First-principles data

- ZnCd3O4 (space group Pm-3m): DFT (PBE) electronic DOS g(EF) 0.053 states/eV per atom
- wurtzite CdS (space group P63mc), -1.2% biaxial strain in the (11-20) plane: DFT (PBEsol) hole effective mass mh* harmonically averaged over directions 0.333 mₑ, strain energy 1.985 meV/atom, average in-plane stress (tensile positive) -0.924 GPa; vs experiment: unstrained CdS (P63mc): hole mass 0.8 m_e (density-of-states)
- SiO₂ (space group #141): HSEsol calculated E_gap 8.1 eV; vs experiment: SiO2 (amorphous, fused silica): band gap 9.0 eV (298 K)
- Ag₂In (space group #8), (001) in-plane biaxial strain of +1.2%: MACE-MPA-0 (machine-learned potential) strain energy 1.058 meV/atom, average in-plane stress (tensile positive) 0.696 GPa
- CdSnO2 (space group P4/nmm): SCAN hole effective mass mh* harmonically averaged over directions 0.722 mₑ
- HfNb3O8 (space group Immm), at 12 GPa: DFT-LDA DOS within ~0.4 eV of EF 0.466 states/eV per atom
- NiRu (space group #123), keeping the NiFe lattice: r2SCAN meta-GGA (remark: without LO-TO splitting) highest Γ-point phonon frequency 295 cm^-1
- PbHgTe₂ (space group #166), under 3 GPa pressure: r2SCAN meta-GGA dilatation ΔV/V -5.542 %
- beta-InSe (space group #194): PBE+D3(BJ) modulus of rigidity (Hill average) 14.32 GPa, Hill-averaged Young's modulus 36.56 GPa, elastic constant C11 63.11 GPa, elastic constant C12 21.19 GPa, elastic constant C13 12.23 GPa
- chalcopyrite AgAlS2 (space group I-42d): PET-MAD-S 1.6 (machine-learned potential) formation energy per atom -0.9 eV per atom
- GeSSe, two-dimensional (2D) nanosheet: PET-OMAD-S (machine-learned potential) formation energy per atom -0.2 eV per atom
- Al2SiO5 (space group C2/c): DFT (PBEsol) volume per atom 8 A^3/atom; vs experiment: Al2SiO5 (P-1): volume 9.19 Å³/atom (diffraction)